DFT results

SrVO2Se (P4/mmm), on the lattice of SrNbO2Se by DFT (LDA) (remark: doubtful) → spin polarization around the Fermi energy 63.34 %, highest spin magnetic moment among all atomic sites 0.909 μB
Mo4AlS8 (F-43m, No. 216) by WC (remark: doubtful: the smearing may have much effect on the result) → spin polarization around the Fermi energy -9.69 %, highest spin magnetic moment among all atomic sites 0.125 μB
FeCoB (Ima2, No. 46), (001) in-plane biaxial strain of +0.75% by DFT (LDA) → spin polarization around the Fermi energy -30.25 %, highest spin magnetic moment among all atomic sites 1.754 μB, E_strained − E_unstrained 1.331 meV/atom, average in-plane normal stress (+ tensile, − compressive) 3.474 GPa
Ca2TiVO6 (P4/mmm, No. 123) by DFT-PBE → spin polarization around the Fermi energy 43.82 %
La2TiGaO6 (P4/mmm), at 5 GPa by DFT-PBEsol (remark: doubtful) → spin polarization around the Fermi energy 52.42 %
Sr2TiRuO6 (P4/mmm, No. 123) by DFT-PBEsol (remark: doubtful) → spin polarization around the Fermi energy 21.76 %, highest spin magnetic moment among all atomic sites 0.462 μB
Co2Pd2Mn (R3m, No. 160), (0001) in-plane biaxial strain of -2.4% by DFT-PBEsol → spin polarization around the Fermi energy -15.95 %, average in-plane normal stress (+ tensile, − compressive) -5.676 GPa
LuVO3 (Pm-3m, No. 221) by SCAN (remark: doubtful) → spin polarization around the Fermi energy 95.75 %, highest spin magnetic moment among all atomic sites 1.712 μB; vs lab value: LuVO3 (Pnma): ordered moment 1.2 μB (single crystal, for V, single-crystal neutron diffraction and spherical neutron polarimetry)
Sc2RuFeO6 (R3, No. 146) by DFT-PBE (remark: doubtful) → spin polarization around the Fermi energy 45.68 %
cubic perovskite BaRuO3, uniaxially strained by +2% along [111] by DFT-PBE → spin polarization around the Fermi energy -1.25 %
Heusler TiCo2Sn (Fm-3m, No. 225), P = 1.5 GPa by DFT-PBEsol (remark: doubtful: the average over energy may be far from the value at the Fermi level itself, and can even change the other way) → spin polarization around the Fermi energy 53.50 %
Fe2RhCoAl4 (P4/mmm, No. 123) by RPBE → spin polarization around the Fermi energy -66.87 %, highest spin magnetic moment among all atomic sites 0.792 μB
Ba2TiMoS6 (P-3m1, No. 164) by DFT-PBEsol (remark: doubtful) → spin polarization around the Fermi energy 22.47 %, highest spin magnetic moment among all atomic sites 0.265 μB
CaFeOS (Cmcm, No. 63) by DFT-PBE (remark: doubtful) → spin polarization around the Fermi energy -91.91 %, highest spin magnetic moment among all atomic sites 3.028 μB
W3ReSe8 (P-6m2) by PBE+D3(BJ) → spin polarization around the Fermi energy 14.63 %, highest spin magnetic moment among all atomic sites 0.280 μB
HfVN2 (P4/mmm, No. 123) by DFT (LDA) (remark: doubtful) → spin polarization around the Fermi energy 19.96 %, highest spin magnetic moment among all atomic sites 0.403 μB